Computed values

* titanium diboride (TiB2) in P6/mmm, on the lattice of MgB2: DFT-PBEsol bulk modulus 158 GPa [observed: unstrained TiB2 (P6/mmm): bulk modulus = 244 GPa]
* IPSr2 in R-3m: DFT-PBEsol bulk modulus 32 GPa
* GaInN2 in R-3m: DFT-PBEsol bulk modulus 202 GPa
* HAlO2 in Pmn21, +3% biaxial strain in the (001) plane: DFT-PBEsol bulk modulus 144 GPa [observed: unstrained HAlO2 (Pmn21): bulk modulus = 152 GPa (powder, static compression)]
* Mo2N3Ta in P-62m: MACE-MPA-0 (machine-learned potential) bulk modulus 405 GPa
* brucite H2MgO2 in P-3m1, -1% uniaxial strain along [11-20]: PBE+D3(BJ) bulk modulus 59 GPa [observed: unstrained H2MgO2 (brucite (CdI2-type, trigonal), P-3m1): bulk modulus = 36.7 GPa (single crystal, 300 K, Brillouin spectroscopy)]
* NbSi4W in P4/mmm: DFT-PBEsol bulk modulus 207 GPa
* cubic SrF2 in Fm-3m, at 12 GPa: DFT-PBEsol bulk modulus 126 GPa [observed: SrF2 (Fm-3m) at ambient pressure: bulk modulus = 71.3 GPa]
* GaBAs2 in P-4m2, -2.4% biaxial strain in the (001) plane: DFT-PBEsol bulk modulus 111 GPa
* antifluorite lithium selenide: DFT-PBEsol bulk modulus 35 GPa
* ZnH2O2 in P-3m1: PBE+D3(BJ) bulk modulus 60 GPa
* Ta3Ru2Ga in P4/mmm: MACE-MPA-0 (machine-learned potential) bulk modulus 201 GPa
* HfTiC2 in I41/amd: PET-OMAD-S (machine-learned potential) bulk modulus 253 GPa
* In2ScN3 in P-3m1: PET-OMat-S (machine-learned potential) bulk modulus 172 GPa
* A15 V3Au in Pm-3n: DFT-PBEsol bulk modulus 211 GPa
* GaIrLi2 in F-43m: DFT-PBEsol bulk modulus 106 GPa